Computed values

BLYP predicts that Mn2ZnAs2 (space group P-3m1) (remark: in its own antiferromagnetic order) has a magnetic moment of 0.0 μB per atom.
SCAN gives K3B6O10Br (space group R3m) a formation energy per atom of -2.6 eV/atom.
In the lab, Se (P3221) shows a = 4.368, c = 4.958 Å (trigonal chain structure, x-ray diffraction). BLYP gives trigonal selenium (space group P3₂21, trigonal) (remark: it relaxed far from the starting structure) an a-axis lattice constant of 9.008 Å and a lattice parameter c of 5.066 Å.
RPBE predicts that pyrochlore neodymium zirconate (remark: without LO-TO splitting) has a highest-frequency Γ mode without LO–TO splitting of 711 cm-1.
r2SCAN0 predicts that Ti4Ni2O (space group Fd-3m) has a magnetic moment of 0.5 μB per atom.
As measured, Zn2P2S6 (C2/m) has a = 5.97 Å (on the paper's own axes). HSEsol gives zinc phosphorus trisulfide (space group C2/m, monoclinic) an a-axis lattice constant of 5.914 Å, a b-axis lattice constant of 10.246 Å, a lattice parameter c of 6.957 Å and a unit-cell angle β of 106.31 deg.
r2SCAN0 predicts that K₄Ge(P₂S₆)₂ (space group C2/c, monoclinic) has a formation energy per atom of -0.8 eV/atom.
In the lab, Ti5Si3 (P63/mcm) shows a volume of 15.57 Å³/atom (diffraction). optB88-vdW predicts that hexagonal pentatitanium trisilicide has a volume of 15 Å^3/atom.
Experiment gives LiAlSi2O6 (C2/c) a volume of 9.71 Å³/atom (293 K, diffraction). BEEF-vdW predicts that alpha-spodumene (LiAlSi₂O₆) has a volume of 10 Å^3/atom.
Experimentally, K2WO4 (C2/m) has a volume of 18.36 Å³/atom (diffraction). B3LYP predicts that K2WO4 (space group C2/m) has a volume of 19 Å^3/atom.
When NaF (Fm-3m) is measured, the band gap is 11.6 eV (NaCl structure). PBE0 gives rocksalt sodium fluoride (using the r²SCAN-relaxed structure) a computed electronic band gap of 9.4 eV.
Experiment gives Fe2O3 (R-3c) a = 5.035, c = 13.824 Å (hematite, powder XRD Rietveld). rev-vdW-DF2 predicts that hematite (ferric oxide) has an a-axis lattice constant of 4.972 Å and a lattice parameter c of 13.741 Å.
r2SCAN meta-GGA predicts that spinel mercury chromium sulfide (remark: with HSE06's ε∞) has a highest Γ-point phonon frequency including LO-TO splitting of 382 cm-1.
r2SCAN meta-GGA predicts that lanthanum nickel carbide (space group Amm2, orthorhombic) has a formation energy per atom of -0.3 eV/atom.
Measurements on Bi2Hg3S2Cl8 (C2/m) find a band gap of 3.26 eV (optical measurement). HSEsol predicts that Bi₂Hg₃S₂Cl₈ (space group C2/m, monoclinic) has a computed electronic band gap of 4.0 eV.
Experiment gives RuAl (Pm-3m) a volume of 13.39 Å³/atom (diffraction). r2SCAN+D3 predicts that CsCl-type ruthenium aluminide has a volume of 13 Å^3/atom.
In experiments on AlTi4N3 (P63/mmc), the shear modulus is 127 GPa (polycrystal, 295 K, ultrasonic pulse-echo), the Young's modulus is 310 GPa (polycrystal, 295 K, ultrasonic pulse-echo) and the Poisson's ratio is 0.22 (polycrystal, 295 K, ultrasonic pulse-echo). revTPSS gives AlTi₄N₃ (space group P6₃/mmc, hexagonal) a G_iso of 160 GPa, a polycrystalline Young's modulus E of 382 GPa, an aggregate Poisson's ratio of 0.195, a c11 of 425 GPa, a c12 of 108 GPa and a c13 of 109 GPa.
PBE0 gives V₂GeC (space group P6₃/mmc, hexagonal) a G_iso of 124 GPa, a polycrystalline Young's modulus E of 314 GPa, an aggregate Poisson's ratio of 0.260, a c11 of 333 GPa, a c12 of 157 GPa and a c13 of 155 GPa.
In the lab, Hf3Ge2 (P4/mbm) shows a = 7.06, c = 3.72 Å (U3Si2 type). vdW-DF-cx gives Hf₃Ge₂ (space group P4/mbm, tetragonal) an a-axis lattice constant of 7.090 Å and a lattice parameter c of 3.652 Å.
As measured, TeCl4 (C2/c) has a volume of 30.23 Å³/atom (diffraction). revTPSS gives tellurium tetrachloride (space group C2/c, monoclinic) (remark: it relaxed far from the starting structure) a volume of 46 Å^3/atom.
PBE0 predicts that Cd4As2I3 (space group Pa-3) (on the r2SCAN+rVV10 structure) has a computed lowest direct bandgap of 2.87 eV.
When CsDyZnTe3 (Cmcm) is measured, the band gap is 2.12 eV (orthorhombic, approximate). r2SCAN0 predicts that CsDyZnTe₃ (space group Cmcm, orthorhombic) (remark: 4f levels left out) has a computed electronic band gap of 3.0 eV.
Measurements on CuI (F-43m) find a zone-centre TO phonon of 124 cm⁻¹ (zincblende). optB86b-vdW predicts that γ-copper(I) iodide (space group F4̄3m, cubic) has a transverse optical phonon frequency at the Γ point of 132 cm-1.
In the lab, Rb2CO3 (P21/c) shows a formation enthalpy of -1136 kJ/mol, or -1.9623 eV/atom (298 K). vdW-DF-cx predicts that rubidium carbonate (space group P2₁/c, monoclinic) has a formation energy per atom of -1.8 eV/atom.
When CuCrO2 (R-3m) is measured, the ordered moment is 2.8 μB (for Cr, give or take 0.2, the largest moment of an elliptical helix, at 5 K, by neutron diffraction, on a single crystal). vdW-DF2 predicts that CuCrO2 (space group R-3m) has a spin magnetic moment of Cr of 2.40 μB.
r2SCAN meta-GGA predicts that pyrochlore yttrium dititanate (space group Fd3̄m, cubic) (remark: the highest of several) has a long-wavelength LO phonon frequency ωLO of 730 cm-1.
vdW-DF-cx gives chalcopyrite AgFeSe₂ a volume of 23 Å^3/atom.
Measurements on SnO2 (P42/mnm) find a longitudinal speed of sound of 7.02 km/s (rutile), a transverse speed of sound of 3.84 km/s (rutile) and a Debye temperature of 563 K (rutile). MS2 gives rutile SnO2 (space group P42/mnm) a longitudinal velocity of sound of 6.74 km s⁻¹, a transverse sound velocity of 3.66 km s⁻¹ and a characteristic Debye temperature Θ of 512 K.
r2SCAN meta-GGA gives BaZnP2O7 (space group P-1) (on the r2SCAN+D4 structure) an electronic dielectric constant of 2.87.
In the lab, CaF2 (Fm-3m) shows a formation enthalpy of -1220 kJ/mol, or -4.215 eV/atom (298 K). BEEF-vdW, with its ensemble's spread predicts that CaF2 (space group Fm-3m) has a formation energy per atom of -4.1 eV/atom.
HSE06 hybrid DFT gives ErPdBi (space group F-43m) (remark: 4f levels left out) a computed electronic band gap of 0.0 eV.
PBE0 gives PbVO₂(SeO₃)F (space group Pbca, orthorhombic) a computed lowest direct bandgap of 5.03 eV.